DFT results

compound  space group  system  method  computed band gap [eV]  experiment
TiO2  -  freestanding sheet  TPSS  2.79  -
trigonal Li2FeO2  P-3m1  -  vdW-DF  0.00  -
tetragonal Na2Al2SiSb  P4mm  with the lattice vectors of Na2Al2SiGe  revPBE  0.00  -
trigonal GeSi5C6  P3m1  -  HSE  2.61  -
trigonal Sn4S5Se3  P3m1  -  PBE+D3(BJ)  0.00  SnS1.25Se0.75 (alloy, P-3m1): optical gap = 1.71 eV (300 K, piezoreflectance)
trigonal AlCu2InO4  P-3m1  with the lattice vectors of ScCu2InO4  HSE  1.89  -
trigonal Zr2VN3  P-3m1  with the lattice vectors of Zr2NbN3  MS2  0.00  -
trigonal Cd5ZnS3Se3  P3m1  -1% biaxial strain parallel to (0001)  r²SCAN  1.10  -
cubic SrMoO3  Pm-3m  -  HSEsol  0.00  -
trigonal Ta2CN  P3m1  -3% biaxial strain parallel to (0001)  r2SCAN+D3(BJ)-ATM  0.00  -
β-CdH2O2  -  -  GW (G0W0@PBE)  3.39  CdH2O2 (P-3m1): band gap = 4.45 eV (nanostructure, 40 nm, optical absorption)
GaAlPSb  Pmm2  -  GGA-PBEsol  0.22  -
HfNb5N6  R32  -  r²SCAN  0.00  -
rhombohedral InGaZnO4  R3m  -1% biaxial strain parallel to (0001)  HSEsol  2.89  unstrained InGaZnO4 (R-3m): band gap = 3.5 eV (single crystal)
hexagonal BaLa3Sb3S  P-6m2  -  PBE0  1.58  -
diamond (C)  -  -  revPBE  4.23  band gap = 5.5 eV (diamond)
trigonal WMoSTe3  P3m1  +2% biaxial strain parallel to (0001)  GGA-PBE  0.00  -
cubic Ca3AsBi  Pm-3m  -  GGA-PBE  0.00  -
tetragonal In3As2Sb  I-4m2  -  LDA (VWN)  0.00  -
tetragonal Cs2ClBr  P4/mmm  +2.4% biaxial strain parallel to (001)  HSE  5.79  -
ScGe2SbTe5  P3m1  -  PBE0  1.26  -
Ge2ZrTiO6  R3m  +2.4% uniaxial strain along [0001], other dimensions held  GGA-PBEsol  2.34  -
orthorhombic BeHgZn2Te4  Pmm2  Pmm2 configuration, 29% heteroatomic pairs  GGA-PBEsol  0.90  -
tetragonal La2S2Te  I4/mmm  at a pressure of 2 GPa  GGA-PBE  1.00  -